crystal; symmetry; case; expt.; theory; remark; highest-frequency Γ mode without LO–TO splitting [1/cm]
ordered K0.5Na0.5PbBr3; R3, No. 146; -; -; DFT-r2SCAN; without LO-TO splitting; 145
Sr2AuSb; Fm-3m, No. 225; -; -; PET-OMAD-S (machine-learned potential); without LO-TO splitting; 121
YIn2Te2S2; Cm, No. 8; at the lattice parameters of ScIn2Te2S2; -; PET-OMAD-S (machine-learned potential); without LO-TO splitting; 247
Cu2O; Fm-3m; -; Cu2O (Pn-3m): highest zone-centre phonon = 79 meV (Γ4- (Γ15-) mode); DFT-HSE06; without LO-TO splitting; 100
Ti4HfC4; I4/m, No. 87; -; -; GFN1-xTB (tight binding); without LO-TO splitting; 543
ordered Si0.5Ge0.5; P63mc, No. 186; (10-10)-plane biaxial strain: +1%, cell clamped out of plane; Si0.5Ge0.5 (diamond-type random alloy, Fd-3m): highest zone-centre phonon = 490 cm⁻¹ (film, 300 K, Raman scattering); DFT-HSE06; without LO-TO splitting; 415
2H-copper(I) aluminate; P63/mmc, No. 194; at a pressure of 4 GPa; CuAlO2 (rhombohedral delafossite, R-3m) at ambient pressure: highest zone-centre phonon = 767.2 cm⁻¹ (Raman spectroscopy); DFT-PBEsol; without LO-TO splitting; 853
Na2LiIrBr6; P-3m1, No. 164; -; -; DFT-r2SCAN; without LO-TO splitting; 263
B2 iron monosilicide; -; biaxial ε∥ = +2%, (110) plane; unstrained FeSi (cubic, P213): highest zone-centre phonon = 466 cm⁻¹ (single crystal, 20 K, infrared reflectivity with Kramers-Kronig analysis); DFT-HSE06; without LO-TO splitting; 352
Al4N3P; Pm, No. 6; biaxial ε∥ = +3%, (001) plane; -; DFT-HSE06; without LO-TO splitting; 704
Mg2Cu3P; R-3m, No. 166; -; -; MACE-MPA-0 (machine-learned potential); without LO-TO splitting; 323
In2BNP2; Cm; -2.25% uniaxial strain along [001], other dimensions held; -; DFT-PBEsol; without LO-TO splitting; 954
SrO2; C2/c; at 2.5 GPa; SrO2 (I4/mmm) at ambient pressure: highest zone-centre phonon = 865 cm⁻¹ (powder, Raman); DFT-PBEsol; without LO-TO splitting; 904
In2Mg; I4/mcm, No. 140; -; -; SevenNet-l3i5 (machine-learned potential); without LO-TO splitting; 251
K2TlCl3; Immm, No. 71; -; -; SevenNet-0 (machine-learned potential); without LO-TO splitting; 131
MgCoGe; P4/nmm, No. 129; -; -; optPBE-vdW; without LO-TO splitting; 282
ordered In0.8Al0.2N; I-4m2, No. 119; -; -; GFN1-xTB (tight binding); without LO-TO splitting; 459
PbZnBr2I2; C2/m, No. 12; -; -; r2SCAN+D3(BJ); without LO-TO splitting; 147
Li2MgI4; Cmmm, No. 65; at the lattice parameters of Li2CdI4; -; DFT-r2SCAN; without LO-TO splitting; 283
Au5Cu; P4/mmm, No. 123; -; -; DFT-HSE06; without LO-TO splitting; 183
ordered In0.75Al0.25P; I-42m, No. 121; biaxial ε∥ = -1.6%, (100) plane; -; DFT-PBEsol; without LO-TO splitting; 421
ScCu2Ga; P4/mmm; -; -; PET-OMAD-S (machine-learned potential); without LO-TO splitting; 236
Na6H4IBr; C2/m, No. 12; -; -; DFT-r2SCAN; without LO-TO splitting; 780
Heusler YPd2Sn; -; at a pressure of 10 GPa; -; DFT-r2SCAN; without LO-TO splitting; 195